DFT results

formula & symmetry & system & observed & theory & volume [Å³ per atom] \\
\hline
CdMg2S2Se & R3m, rhombohedral & at 8 GPa & - & DFT (PBEsol) & 21.7 \\
SrCaPd2Si2 & P4mm, tetragonal & - & - & PET-OMat-S (machine-learned potential) & 22.2 \\
ScAgCuIn & F-43m, cubic & +2% biaxial strain in the (001) plane & - & AM05 & 17.5 \\
Ag2MnSnS4 & I-42m & - & - & DFT (PBEsol) & 18.9 \\
CdTiTa & P4/nmm, tetragonal & - & - & SG4 & 18.2 \\
Cu2InGaSe4 & I-4, tetragonal & - & - & PET-MAD-S 1.6 (machine-learned potential) & 25.0 \\
GeSi2 & I-4m2, tetragonal & - & - & PET-OMAD-S (machine-learned potential) & 20.8 \\
HfZrTa2N4 & Pmm2, orthorhombic & - & - & optB88-vdW & 11.3 \\
HfZrSnS6 & Cm & +2% biaxial strain in the (001) plane & - & rVV10 & 24.0 \\
ScHfZnGa & P4mm, tetragonal & - & - & r²SCAN+rVV10 & 17.9 \\
YTlGeI6 & P312, trigonal & - & - & SevenNet-l3i5 (machine-learned potential) & 45.7 \\
chalcopyrite MgSiN2 & I-42d & - & - & WC & 10.7 \\
CO2 & R-3c, rhombohedral & - & CO2 (Pa-3): volume 14.82 Å³/atom (150 K, diffraction) & rev-vdW-DF2 & 14.0 \\
Cs2MgI4 & I4/mmm, tetragonal & - & - & PBEsol+D3(BJ) & 42.0 \\
SnCSi & P3m1, trigonal & - & - & DFT (r2SCAN) & 17.6 \\
CuS & P6_3mc, hexagonal & -1.2% biaxial strain in the (0001) plane & unstrained CuS (P63/mmc): volume 17.01 Å³/atom (diffraction) & PET-OMat-S (machine-learned potential) & 17.4 \\
Sr2GaO3H & I4mm, tetragonal & - & - & DFT (PBEsol) & 13.4 \\
V6GaSb & Pm-3, cubic & - & - & DFT (r2SCAN) & 14.2 \\
Mo2Ru & Cmme & - & - & HISS & 14.7 \\
WSTe & R3m & -1% biaxial strain in the (0001) plane & - & rev-vdW-DF2 & 21.8 \\
Hf2S & P6_3/mmc, hexagonal & - & - & DFT (LDA) & 18.4 \\
Na2ClBr & R-3m, rhombohedral & - & - & hybrid DFT (HSE06) & 24.7 \\
rutile-type ZrO2 & P42/mnm & - & ZrO2 (P21/c): volume 11.74 Å³/atom (diffraction) & DFT (r2SCAN) & 12.9 \\
KCsMg2As2 & P4mm, tetragonal & - & - & PET-OMAD-S (machine-learned potential) & 28.6 \\